Task: estimate the r²SCAN result for the cobalt tin germanide Co₉Sn₄Ge₇ [R3̄m, #166].
Answer: total magnetic moment per atom 0.00 μB per atom

Task: estimate the r2SCANh result for Cs₈PdSn₇I₈O₄₈ [P312, #149].
Answer: total magnetic moment per atom 0.00 μB per atom

Task: estimate the r²SCAN result for Zn₂AlSbSe₂ [Imm2, #44].
Answer: total magnetic moment per atom 0.00 μB per atom

Task: estimate the r2SCAN+U result for LaBi₇Fe₆(BO₃)₁₄ [R3̄, #148].
Answer: total magnetic moment per atom 0.00 μB per atom

Q: What does PBEsol give for the tantalum palladium telluride TaPd₅Te [P4/mmm, #123]?
A: The total magnetic moment per atom is 0.00 μB per atom.

Task: estimate the r2SCAN+U result for NiCr₂O₄ (nickel chromite) [I4₁/amd, #141] (remark: the magnetic order is undecided).
Answer: total magnetic moment per atom 0.14 μB per atom
As measured, NiCr2O4 (I41/amd) has a saturation moment per atom of 0.04286 μB (distorted spinel, powder, magnetization).

Task: estimate the r2SCAN+rVV10 result for OsSi [Pm-3m].
Answer: total magnetic moment per atom 0.00 μB per atom

Q: What does r²SCAN give for TaW₂Mo intermetallic [P1, #1]?
A: The total magnetic moment per atom is 0.00 μB per atom.

Q: What does r2SCAN+rVV10 give for BiO₂ (bismuth tetroxide) [C2/c, #15]?
A: The total magnetic moment per atom is 0.00 μB per atom.

Q: What does r2SCANh give for the bismuth indium iridium oxide Bi₁₂In₁₉IrO₄₈ [P1̄, #2]?
A: The total magnetic moment per atom is 0.00 μB per atom.

Q: What does HSEsol give for Ag₂S (silver(I) sulfide) [Cmcm, #63]?
A: The total magnetic moment per atom is 0.00 μB per atom.

Task: estimate the r²SCAN result for the hafnium tantalum nitride Hf₉Ta₇N₂₄ [P2, #3].
Answer: total magnetic moment per atom 0.00 μB per atom